r2SCAN predicts that CuSn2 (space group Fm-3m) has a V/N of 22.1 Å³ per atom. PBEsol predicts that Y$_2$NiN$_2$ (space group I4/mmm) has a V/N of 13.9 Å³ per atom. PBEsol gives KBa$_2$InBr$_6$ (space group R3) a V/N of 40.9 Å³ per atom. HSEsol+SOC predicts that La3In2 (space group Immm) (-3.6% biaxial strain in the (010) plane) has a V/N of 29.6 Å³ per atom. OFR2 predicts that Mg$_2$ZrO$_4$ (space group C2/m) has a V/N of 12.8 Å³ per atom. HSE06 predicts that Ta$_2$PdSb$_3$ (space group P-4m2) has a V/N of 20.1 Å³ per atom. HISS predicts that tetragonal lanthanum dicarbide has a V/N of 17.0 Å³ per atom. As measured, it has a volume of 16.95 Å³/atom (diffraction). r2SCAN gives LaCr2Si2C (space group P4/mmm) (+1% uniaxial strain along [001]) a V/N of 14.6 Å³ per atom. PBEsol predicts that ZrNiAuAl (space group P-3m1) has a V/N of 16.2 Å³ per atom. PET-OMAD-S (machine-learned potential) predicts that Sr$_4$GeSe$_5$ (space group I4) has a V/N of 28.6 Å³ per atom. SevenNet-0 (machine-learned potential) predicts that TaWCN (space group P-6m2) has a V/N of 11.0 Å³ per atom. r2SCAN predicts that CuAu-ordered InGaP$_2$ has a V/N of 22.9 Å³ per atom. SCAN+rVV10 gives scandium sesquisulfide (Sc$_2$S$_3$) (space group R-3) (0.5 GPa) a V/N of 21.4 Å³ per atom. PBEsol predicts that BaSr$_2$NiS$_3$O (space group C2/c) has a V/N of 23.2 Å³ per atom. r2SCAN gives Ba$_8$NiPt$_3$ (space group R-3m) a V/N of 45.4 Å³ per atom. r2SCAN-L predicts that CsVOBrCl3 (space group P1) has a V/N of 27.9 Å³ per atom.